Calculated properties

Crystal, Space group, Case, Theory, Remark, Result, experiment
LaIrSi3, I4mm, under biaxial strain of -1.5% in the (110) plane, MACE-MPA-0 (machine-learned potential), -, wavenumber of the lowest-lying optical phonon at the Brillouin zone centre (negative if imaginary) 102.2 1/cm, -
graphite (C), P63/mmc, +1% biaxial strain in the (0001) plane, DFT-LDA, -, wavenumber of the lowest-lying optical phonon at the Brillouin zone centre (negative if imaginary) 44.15 1/cm, -
Al5PAs4, I-4, "-4.5% biaxial strain in (001), no Poisson relaxation", GGA-PBEsol, -, wavenumber of the lowest-lying optical phonon at the Brillouin zone centre (negative if imaginary) 100.5 1/cm, -
MnPtNi2, R-3m, -, PET-OMat-S (machine-learned potential), not the ground state, wavenumber of the lowest-lying optical phonon at the Brillouin zone centre (negative if imaginary) 70.57 1/cm, -
MoWS2Te2, P-6m2, -, optB88-vdW, -, wavenumber of the lowest-lying optical phonon at the Brillouin zone centre (negative if imaginary) 24.16 1/cm, -
SrPbTi2O6, Pmm2, +1.6% biaxial strain in the (100) plane, GGA-PBEsol, -, wavenumber of the lowest-lying optical phonon at the Brillouin zone centre (negative if imaginary) 27.95 1/cm; direction-averaged optical dielectric constant 6.506; polarization-averaged long-wavelength refractive index 2.551, "Pb0.5Sr0.5TiO3 (alloy): refractive index 2.27 (film, at 532 nm)"
W4Mo, R-3m, +2% biaxial strain in the (0001) plane, EAM (force field), -, wavenumber of the lowest-lying optical phonon at the Brillouin zone centre (negative if imaginary) 145.3 1/cm, -
CdHgSeTe, R3m, -, PBE+D3(BJ), -, wavenumber of the lowest-lying optical phonon at the Brillouin zone centre (negative if imaginary) 20.34 1/cm, -
MgSnN2, R3m, -, r²SCAN, -, wavenumber of the lowest-lying optical phonon at the Brillouin zone centre (negative if imaginary) 127.1 1/cm, -
In2GaSb3, P3m1, -, GGA-PBE, -, wavenumber of the lowest-lying optical phonon at the Brillouin zone centre (negative if imaginary) 29.21 1/cm, -
WSe2, P6_3/mmc, cell parameters taken from WS2, rev-vdW-DF2, -, wavenumber of the lowest-lying optical phonon at the Brillouin zone centre (negative if imaginary) 39.96 1/cm, -
Te2PbO6, P2_1/c, -, MACE-MPA-0 (machine-learned potential), doubtful: it relaxed to a cell whose proportions differ from the given one's by over 8%, wavenumber of the lowest-lying optical phonon at the Brillouin zone centre (negative if imaginary) 38.46 1/cm, -
SnGeS2, Pmn2_1, at 4 gigapascals, DFT-LDA, -, wavenumber of the lowest-lying optical phonon at the Brillouin zone centre (negative if imaginary) 56.04 1/cm, -
Mo4Cr2CN5, P3m1, -, SevenNet-0 (machine-learned potential), -, wavenumber of the lowest-lying optical phonon at the Brillouin zone centre (negative if imaginary) -141.5 1/cm, -
Hg2SSe, P3m1, "-3% biaxial strain in the (0001) plane, other dimensions held", GGA-PBE, -, wavenumber of the lowest-lying optical phonon at the Brillouin zone centre (negative if imaginary) 16.25 1/cm, -
AsPTe3, C2/m, -, optB88-vdW, -, wavenumber of the lowest-lying optical phonon at the Brillouin zone centre (negative if imaginary) 38.42 1/cm, -
HfWS8, P422, -, MACE-MPA-0 (machine-learned potential), -, wavenumber of the lowest-lying optical phonon at the Brillouin zone centre (negative if imaginary) 97.99 1/cm, -
InGaN2, P-4m2, "+1% biaxial strain in (001), no Poisson relaxation", GFN1-xTB (tight binding), -, wavenumber of the lowest-lying optical phonon at the Brillouin zone centre (negative if imaginary) 104.1 1/cm, -
V3NbC4, P4/mmm, -, MACE-MPA-0 (machine-learned potential), -, wavenumber of the lowest-lying optical phonon at the Brillouin zone centre (negative if imaginary) 138.4 1/cm, -
CuAu-type InGaP2, -, under biaxial strain of +1.5% in the (001) plane, GGA-PBE, -, wavenumber of the lowest-lying optical phonon at the Brillouin zone centre (negative if imaginary) 81.67 1/cm, -
spinel CdCr2S4, -, -, r²SCAN, -, wavenumber of the lowest-lying optical phonon at the Brillouin zone centre (negative if imaginary) 96.74 1/cm, -
MoSi2-type Hf2Cu, I4/mmm, -, PET-MAD-S 1.6 (machine-learned potential), -, wavenumber of the lowest-lying optical phonon at the Brillouin zone centre (negative if imaginary) 125.1 1/cm, -
Al2AsSb, P-4m2, "+2% uniaxial strain along [110], other dimensions held", GGA-PBEsol, -, wavenumber of the lowest-lying optical phonon at the Brillouin zone centre (negative if imaginary) 76.54 1/cm, -
2H-AgGaO2, -, -, PET-MAD-S 1.6+D3(BJ) (machine-learned potential), -, wavenumber of the lowest-lying optical phonon at the Brillouin zone centre (negative if imaginary) 30.97 1/cm, -
3R-CuAlO2, -, -, GGA-PBEsol, -, wavenumber of the lowest-lying optical phonon at the Brillouin zone centre (negative if imaginary) 154.8 1/cm; direction-averaged optical dielectric constant 5.653; polarization-averaged long-wavelength refractive index 2.378; refractive index difference ne − no -0.347, "electronic permittivity 3.6 (single crystal, along c, refractive index from interference fringes)"
Al3In, I4/mmm, under biaxial strain of +2% in the (001) plane, PET-OMat-S (machine-learned potential), -, wavenumber of the lowest-lying optical phonon at the Brillouin zone centre (negative if imaginary) 122.3 1/cm, -
rhombohedral GeSe, R3m, -, r²SCAN, -, wavenumber of the lowest-lying optical phonon at the Brillouin zone centre (negative if imaginary) 120.9 1/cm, -
nitratine (NaNO3), R-3c, -, r²SCAN, -, wavenumber of the lowest-lying optical phonon at the Brillouin zone centre (negative if imaginary) 64.27 1/cm; direction-averaged optical dielectric constant 2.208; polarization-averaged long-wavelength refractive index 1.486; refractive index difference ne − no -0.219, "refractive index 1.5 (nitratine, at 589 nm, mean refractive index), size of the birefringence 0.251 (nitratite, at 589 nm, uniaxial negative)"
SiC, Pmma, -, GGA-PBE, -, wavenumber of the lowest-lying optical phonon at the Brillouin zone centre (negative if imaginary) 271.8 1/cm, -
RbCuH2O2, C2, -, GGA-PBEsol, -, wavenumber of the lowest-lying optical phonon at the Brillouin zone centre (negative if imaginary) -111.9 1/cm, -
S, P3_121, -, GGA-PBE, -, wavenumber of the lowest-lying optical phonon at the Brillouin zone centre (negative if imaginary) 47.71 1/cm, -
VNBr, Cmmm, -, PET-OMat-S (machine-learned potential), -, wavenumber of the lowest-lying optical phonon at the Brillouin zone centre (negative if imaginary) -455.0 1/cm, -